First-principles data

When the (100) face of WGeSi [I4mm] (film thickness 4.9 Å) is calculated with r2SCAN+SOC, the work function is 4.90 eV.
We ran PBEsol on the (110) face of CrRu$_2$Si [Fm$\bar{3}$m] (film thickness 4.1 Å) (remark: not the ground state) and found that its work function is 4.75 eV.
When Au (Fm-3m) is measured, the work function is 5.1 eV (approximate). When the (0001) face of 4H-Au (film thickness 4.8 Å) is calculated with PBE, the work function is 5.65 eV.
We ran PBEsol on the (100) face of AgAuPdSn [Pmn2$_1$] (film thickness 4.7 Å) and found that its work function is 4.57 eV.
We ran PBE on the (11$\bar{2}$0) face of Ti$_2$CN [R$\bar{3}$m] (film thickness 4.5 Å) and found that its work function is 3.87 eV.
We ran r2SCAN on the (11-20) surface of LaNi2Si [R-3m] (6.0 Å film) and found that its work function is 3.60 eV.
When the (100) surface of TiNbO4 [Cmmm] (13.4 Å film) is calculated with r2SCAN, the work function is 4.78 eV.
We ran PBEsol on a sheet of GeIn2Te4 and found that its work function is 5.17 eV.
Measurements on the (001) surface of Ag (Fm-3m) find a work function of 4.64 eV (fcc, single crystal, (001) face). We ran LDA on the (001) face of Ag [Fm$\bar{3}$m] (film thickness 6.2 Å) and found that its work function is 4.73 eV.
When the (100) face of ZrMoIr$_2$Si$_2$ [Pmn2$_1$] (film thickness 5.7 Å) is calculated with PBEsol, the work function is 4.58 eV.
We ran LDA on the (100) face of ZrTiSi$_2$ [Pmn2$_1$] (film thickness 3.7 Å) and found that its work function is 4.25 eV.
Experimentally, TaSe2 (P63/mmc) has a work function of 5.5 eV (film, 4 layers, in-situ ultraviolet photoemission). We ran LDA on a 2D sheet of 4Hc-TaSe$_2$ (4-layer) and found that its work function is 5.69 eV.
We ran MS2 on the (001) surface of GeSb [Fm-3m] (8.6 Å film) and found that its work function is 4.43 eV.
We ran r2SCAN on the (0001) face of InC [P6$_3$/mmc] (film thickness 12.5 Å) and found that its work function is 4.47 eV.
Measurements on PdSe2 (puckered pentagonal layered, Pbca) find a work function of 4.88 eV (film, 20 layers, Kelvin probe force microscopy). We ran PBEsol on the (111) surface of PdSe2 [Pa-3] (10.9 Å film) and found that its work function is 5.46 eV.
We ran PBEsol on the (10$\bar{1}$0) face of Si$_2$CGe [P6$_3$mc] (film thickness 14.7 Å) and found that its work function is 4.90 eV.
We ran r2SCAN on the (100) face of NbWSi$_4$ [Cmmm] (film thickness 4.6 Å) and found that its work function is 4.30 eV.
When a (001)-oriented film of NiSi (approximately 8 Å thick) is calculated with PBE, the work function is 4.53 eV.
When the (111) face of L12 ScAl$_3$ [Pm$\bar{3}$m] (film thickness 7.1 Å) is calculated with PBEsol, the work function is 4.28 eV.
We ran LDA on the (111) surface of PdMg3 [Pm-3m] (9.6 Å film) and found that its work function is 3.75 eV.
We ran PBEsol on a (10-10) film of ZrN (about 8 Å thick) and found that its work function is 3.44 eV.
When the (11$\bar{2}$0) face of ScBC [P6$_3$/mmc] (film thickness 5.8 Å) is calculated with LDA, the work function is 3.71 eV.
We ran LDA on the (100) face of NbAs$_2$ [C2/m] (film thickness 8.1 Å) and found that its work function is 4.82 eV.
We ran PBEsol on a (111)-oriented film of YIn$_3$ (thickness ≈ 11 Å, Pb substituted for the outermost In) and found that its work function is 3.75 eV.